We ran PBE on tetragonal CaLiSb [P4/nmm] (+2% biaxial strain parallel to (001)) and found that its computed minimum direct energy gap is 0.828 eV.
We ran AM05 on orthorhombic TiZrHf₂O₈ [Pmm2] and found that its computed E_g is 2.1 eV.
When tetragonal SnHfSi₂O₈ [I4̄m2] (+1% biaxial strain parallel to (110)) is calculated with PBE, the unit-cell parameter a is 6.621 Å, the c is 6.127 Å, the calculated density is 5.953 g/cm3, the average nearest-neighbor distance is 1.735 Å, the minimum first-shell distance around Sn is 2.134 Å and the longest Sn–neighbour distance in the first coordination sphere is 2.308 Å.
We ran PBE on tetragonal LiAsZr₂O₆ [P4/mmm] and found that its calculated density is 4.333 g/cm3, its average nearest-neighbor distance is 2.206 Å, its unit-cell parameter a is 4.091 Å, its c is 8.251 Å and its avg. NN distance at the As site (12 neighbors) is 2.757 Å.
When orthorhombic TiZrSr₂O₆ [Pmm2] is calculated with PBE (remark: doubtful), the harmonic mean of the directional hole effective masses is 1.507 mₑ.
We ran r2SCAN on rutile chromium(IV) oxide [P4₂/mnm] (starting from the rutile prototype) and found that its net magnetic moment μ is 0.7 μB per atom. When CrO2 (P42/mnm) is measured, the saturation moment per atom is 0.677 μB.
When ReO3-type tungstia (+1.5% biaxial strain parallel to (110)) is calculated with rVV10, the V/N is 14 Å^3/atom. Measurements on unstrained WO3 (P21/c) find a volume of 13.22 Å³/atom (diffraction).
We ran MACE-MPA-0 (machine-learned potential) on rhombohedral NbTaLi₂Se₆ [R3] and found that its elastic stiffness coefficient c11 is 13.57 GPa, its elastic stiffness coefficient c12 is 16.86 GPa, its elastic stiffness coefficient c13 is 14.71 GPa, its elastic stiffness coefficient c33 is 41.74 GPa and its elastic stiffness coefficient c44 is -17.59 GPa.
When monoclinic TiAl₂Ba₃O₈ [Cm] (-0.5% biaxial strain parallel to (001)) is calculated with PBEsol, the V/N is 15 Å^3/atom.
We ran HSE06@PBE on RbAlO2 [Fd-3m] and found that its computed minimum direct energy gap is 5.119 eV.
When Ni3Pd [Pmmn] (no spin) is calculated with r2SCAN, the DOS near E_F (about ±0.2 eV) is 3.041 states/eV per atom.
We ran PBEsol on orthorhombic ordered Ga₀.₂Al₀.₈P [Imm2] and found that its V/N is 20 Å^3/atom.
When trigonal Ga₂S₂Se [P3̄m1] is calculated with PBE+D3(BJ), the V/N is 23 Å^3/atom.
When orthorhombic Sc₂GaAs₃ [Cmcm] (under 6 GPa pressure) is calculated with PBE, the computed E_g is 0.0 eV.
When trigonal Pb₃S₂Se [P3̄m1] is calculated with AM05, the lowest Γ-point phonon frequency excluding acoustic modes (imaginary reported as negative) is 48.75 cm⁻¹.
When trigonal ZrSn₄Se₁₀ [P3̄m1] is calculated with LDA, the computed minimum direct energy gap is 0.632 eV.
We ran r2SCAN on SrGe2O5 [P-1] and found that its formation energy from the elements is -2.3 eV per atom.
We ran HSE06@PBE on cubic Hf₂SrBaO₆ [Fm3̄m] (+1.5% biaxial strain parallel to (001)) and found that its computed E_g is 5.3 eV.
We ran PBEsol on cubic Mn₃Ge [Pm3̄m] and found that its formation energy from the elements is -0.1 eV per atom.
We ran PBEsol on rhombohedral BiInAu₄ [R3] (-3% [0001] uniaxial strain) and found that its uniaxial stress (+ tensile, − compressive) is -2.000 GPa.
When SiGe [P-6m2] (+1.6% uniaxial strain along [11-20], other dimensions held) is calculated with PBE, the strain energy is 2.660 meV/atom and the uniaxial stress (+ tensile, − compressive) is 2.291 GPa.
We ran MACE-MPA-0 (machine-learned potential) on trigonal lithium hexafluoromanganate(IV) [P3̄m1] (+2% biaxial strain parallel to (0001)) and found that its V/N is 11 Å^3/atom. As measured, unstrained Li2MnF6 (P-3m1) has a volume of 10.44 Å³/atom (diffraction).
We ran r2SCAN+rVV10 on tetragonal CdMgGe₂O₄ [P4mm] and found that its V/N is 13 Å^3/atom.
When trigonal ordered ZrS₀.₅Se₁.₅ [P3̄m1] (P3̄m1 ordered phase, 25% dissimilar pairs) is calculated with r2SCAN (remark: doubtful: it includes the strain energy of another functional's geometry), the E − E(P3m1 ordering) is 0.006 meV/atom.